Calculated properties

HfNbS2Te2 (space group P2/m) | r2SCAN (remark: doubtful: it includes the strain energy of another functional's geometry) | heat of formation: -1.10 eV atom⁻¹
ordered Hf1.5Zr0.5IrGa3 (space group #160) | PBEsol | heat of formation: -0.61 eV atom⁻¹
ZrNbMn2 (space group P4/mmm) | PBEsol | heat of formation: -0.12 eV atom⁻¹
InNb8 (space group #139) | HSE06 (remark: doubtful: it includes the strain energy of another functional's geometry) | heat of formation: -0.02 eV atom⁻¹
Pb4Sn3S7 (space group R3m) | optB88-vdW | heat of formation: -0.69 eV atom⁻¹
Bi2Co2TaSc (space group #31) | PBEsol | heat of formation: -0.31 eV atom⁻¹
Ru2Sc3Mg (space group #123) | LDA (remark: doubtful: it includes the strain energy of another functional's geometry) | heat of formation: -0.44 eV atom⁻¹
Sn2HfS6 (space group #12), isolated sheet, 1 layer thick | MACE-MPA-0+D3(BJ) (machine-learned potential) | heat of formation: -0.81 eV atom⁻¹
Fr2Sb2As (space group #69) | PBEsol | heat of formation: -0.30 eV atom⁻¹
ZrCd2O4 (space group #95) | r2SCAN | heat of formation: -2.30 eV atom⁻¹
ordered Cu2Mo0.5W0.5Se4 (space group #119) | LDA | heat of formation: -0.28 eV atom⁻¹
Al4CuNi5 (space group #123) | MACE-MPA-0 (machine-learned potential) | heat of formation: -0.54 eV atom⁻¹
Tl6Sr3As4P2 (space group #2) | PET-OMAD-S (machine-learned potential) | heat of formation: -0.39 eV atom⁻¹
Sc5AgSe8 (space group F-43m) | HSE06 | heat of formation: -1.74 eV atom⁻¹
Ru2WSi (space group #123) | r2SCAN | heat of formation: -0.37 eV atom⁻¹
Bi4Pd5Mg4 (space group #160) | PET-OMat-S (machine-learned potential) | heat of formation: -0.46 eV atom⁻¹
PtVTi2 (space group #40) | MACE-MPA-0 (machine-learned potential) | heat of formation: -0.59 eV atom⁻¹
MnGe4Se5 (space group #79) | optPBE-vdW (remark: doubtful: it includes the strain energy of another functional's geometry) | heat of formation: -0.23 eV atom⁻¹
germanium(IV) sulfide (space group #7) | HSE06 (remark: doubtful: it includes the strain energy of another functional's geometry) | heat of formation: -0.39 eV atom⁻¹ [measured: GeS2 (P21/c): formation enthalpy -125 kJ/mol (at 298 K, by fluorine bomb calorimetry)]
trihafnium tetranitride (space group #166) | HSE06 | heat of formation: -1.65 eV atom⁻¹
Zn2BeS3 (space group #44) | PBEsol | heat of formation: -0.91 eV atom⁻¹
Cd4FeOSe4 (space group I-4) | r2SCAN | heat of formation: -0.72 eV atom⁻¹
Mo2Te3S (space group Cm) | SG4 (remark: doubtful: it includes the strain energy of another functional's geometry) | heat of formation: -0.45 eV atom⁻¹
V3Ta3Si2 (space group #155) | PET-OMat-S (machine-learned potential) | heat of formation: -0.33 eV atom⁻¹
ordered Na0.25Li0.75O (space group #8) | PBEsol | heat of formation: -1.31 eV atom⁻¹
Zr2AuAg3K4S8 (space group #5) | r2SCAN (remark: doubtful: it includes the strain energy of another functional's geometry) | heat of formation: -1.16 eV atom⁻¹
Cu3AgCo3 (space group #160) | r2SCAN | heat of formation: 0.13 eV atom⁻¹
Sc2Sb (space group #129) | PBEsol | heat of formation: -0.84 eV atom⁻¹
Ga3La (space group #12) | r2SCAN+D4 | heat of formation: -0.69 eV atom⁻¹
NiRuHfSi2 (space group #119) | r2SCAN+rVV10 (remark: doubtful: it includes the strain energy of another functional's geometry) | heat of formation: -0.76 eV atom⁻¹
Be2Re (space group P63/mmc) | PBEsol | heat of formation: -0.38 eV atom⁻¹
Cu3Au2 (space group #166) | PBEsol | heat of formation: 0.08 eV atom⁻¹